First-principles data

DFT (PBE) gives a thin (110)-oriented layer of niobium (thickness ~9 Å, Mo replacing the outermost Nb atoms) a workfunction of 4.4 eV. SevenNet-0 (machine-learned potential) gives a neutral vacant Al site (Va$_{\mathrm{Al}}$) (site 1 of 3) in monoclinic ordered Al$_{0.75}$Ga$_{0.25}$P (Cm, #8) (relative to the pure elements, supercell of 32 atoms) an E$_f$ of 3.4 eV. r²SCAN+D3(BJ) gives As substituting for Se (site 1 of 3) in In3GaTeSe3 (P3m1) (1 in 12) (remark: doubtful) a substitution energy of 1.2 eV. PET-OMAD-S (machine-learned potential) gives monoclinic S2 Se1 Sn4 Te5 (Pm, #6) (remark: doubtful: it includes the strain energy of another functional's geometry) an enthalpy of mixing ΔH$_{mix}$ from the P2/m end members Sn$_2$SSe$_3$ and Sn$_2$STe$_3$ of 6.965 meV per atom. PBE+D3(BJ) gives a neutral vacant Sn site (Va$_{\mathrm{Sn}}$) in rhombohedral Se2 Sn1 Zn1 (R3m, #160) (28-atom host supercell) an average displacement of first-nearest-neighbor atoms away from the defect site of 0.019 angstrom and a maximum change in position of a host atom of 0.210 angstrom. MACE-MPA-0 (machine-learned potential) gives a Cu atom occupying a Ca lattice site (Cu$_{\mathrm{Ca}}$) in tetragonal Ca1 F4 Mg1 (I4$_1$md, #109) (1/4 substitution) a substitution energy of 7.3 eV. PBE+D3(BJ) predicts that a 2D slab of rhombohedral Br6 Ge1 Zn1 (R3, #146) (1L) has an EA of 5.4 eV. PBE0@PBE predicts that a (110) film of SrCa2F6 (about 10 Å thick ({111} on the underlying cubic axes), with Br for the outermost F) has a computed smallest direct gap of 6.213 eV. DFT (r2SCAN) predicts that a neutral vacant Mo site (Va$_{\mathrm{Mo}}$) in tetragonal Co3 Mo1 Rh3 Ti1 (P4mm, #99) (relative to the pure elements, supercell of 32 atoms) (remark: doubtful: it includes the strain energy of another functional's geometry) has an E$_f$ of 1.5 eV. WC predicts that rhombohedral dicalcium nitride (R-3m, #166) has a N(E) within ~0.2 eV of E$_F$ of 0.300 states/eV per atom and a Fermi velocity averaged over the Fermi surface of 4.589 10⁵ m/s. optB88-vdW gives a neutral Pd-on-Se antisite in orthorhombic PdSe2 (Pbca) (24-atom cell, Pd-rich) (remark: doubtful: it includes the strain energy of another functional's geometry) an E$_f$ of 0.5 eV. DFT (PBE) predicts that tetragonal calcium metatantalate (P4$_2$/mnm, #136) has a cell volume per atom of 13 Å3/atom. As measured, CaTa2O6 (Pnma) has a volume of 12.41 Å³/atom (diffraction). MACE-MPA-0 (machine-learned potential) gives rhombohedral ordered In$_{0.8}$Ga$_{0.2}$Sb (R3m, #160) a bulk modulus K of 42 GPa. r²SCAN+SOC predicts that a neutral Ti vacancy (site 2 of 2) in HfZrTi2N4 (I-4m2) (32-atom cell, from the pure elements) (remark: doubtful: it includes the strain energy of another functional's geometry) has an E$_f$ of 2.4 eV. DFT (PBE) gives the L10 NiFe (110) surface (P4/mmm, #123) (film thickness 7.0 Å) a net magnetic moment μ of 1.7 Bohr magnetons per atom. HSE06@PBE predicts that the (001) surface of GeSi3 (P2/m) (6.8 Å film, hydrogen-capped) has a computed E$_{gap}$ of 1.7 eV. DFT-LDA predicts that a Bi atom occupying a Nb lattice site (Bi$_{\mathrm{Nb}}$) in rhombohedral Li2 Nb1 O6 Os1 (R-3, #148) (1/4 substitution) (remark: doubtful: it includes the strain energy of another functional's geometry) has a substitution energy of 6.6 eV. HSE06@PBE predicts that the monoclinic Ge3 S2 Sn2 Te3 (010) surface (Cm, #8) (film thickness 4.1 Å) has a computed smallest direct gap of 1.417 eV. DFT (r2SCAN) predicts that the beta-silicon nitride (0001) surface (P6$_3$/m, #176) (film thickness 5.8 Å) has a specific surface energy of 2.9 J/m^2. Measurements on Si3N4 (phase not stated) find a mean surface energy of 1.8 J/m² (clean powder). PBE+D3(BJ) gives a 2D slab of monoclinic diphosphorus triselenide (P2$_1$/c, #14) (1L) an EA of 3.6 eV. PBE+D3(BJ) predicts that a neutral vacant N site (Va$_{\mathrm{N}}$) (site 2 of 4) in monoclinic Ge1 N4 Si2 (Cc, #9) (relative to the pure elements, supercell of 28 atoms) (remark: doubtful: it includes the strain energy of another functional's geometry) has an E$_f$ of 4.2 eV. PBE0@PBE predicts that a 2D slab of monoclinic Bi3 Sb1 Te6 (Cm, #8) (3L) has a computed E$_{gap}$ of 1.3 eV. PBE+D4 predicts that a 2D slab of monoclinic Bi2 Se2 Te1 (C2/m, #12) (1L) has a reciprocal of the direction-averaged inverse hole effective mass of 0.389 m_e. DFT (PBEsol) gives the trigonal tellurium (10-11) surface (P3$_1$21, #152) (film thickness 16.0 Å) a specific surface energy of 0.3 J/m^2. DFT (PBEsol) gives tetragonal lead hafnate (P4mm, #99) a cell volume per atom of 14 Å3/atom. In experiments on PbHfO3 (Pbam), the volume is 14.10 Å³/atom (100 K, diffraction). DFT (PBE) predicts that cubic ordered GaAs$_{0.75}$P$_{0.25}$ (P-43m, #215) has a bulk modulus K of 65 GPa. MACE-MPA-0 (machine-learned potential) predicts that the (100) surface of YAl3N4 (C2/m) (19.8 Å film) has a specific surface energy of 1.7 J/m^2. rVV10 predicts that a 2D slab of monoclinic Br2 Ge1 I2 Pb1 (P2/m, #10) (2L) has an E$_{vac}$ − E$_{VBM}$ of 6.4 eV. DFT (PBE) gives orthorhombic As2 Ni1 Te2 Zn1 (Pmn2$_1$, #31) a N(E) within ~0.4 eV of E$_F$ of 0.260 states/eV per atom. DFT (PBE) gives the rhombohedral B2 N1 P1 (11-20) surface (R3m, #160) (film thickness 5.8 Å) a specific surface energy of -0.1 J/m^2. MACE-MPA-0 (machine-learned potential) gives the orthorhombic Ag1 W2 (010) surface (Fmmm, #69) (film thickness 8.9 Å) a specific surface energy of 1.8 J/m^2. LAK predicts that a Ge atom occupying a Si lattice site (Ge$_{\mathrm{Si}}$) (next to 2 Si and 4 Ti) in orthorhombic ordered Zr$_{0.25}$Ti$_{0.75}$Si$_2$ (Amm2, #38) (with 12.5% germanium) has a N(E) within ~0.4 eV of E$_F$ of 0.263 states/eV per atom.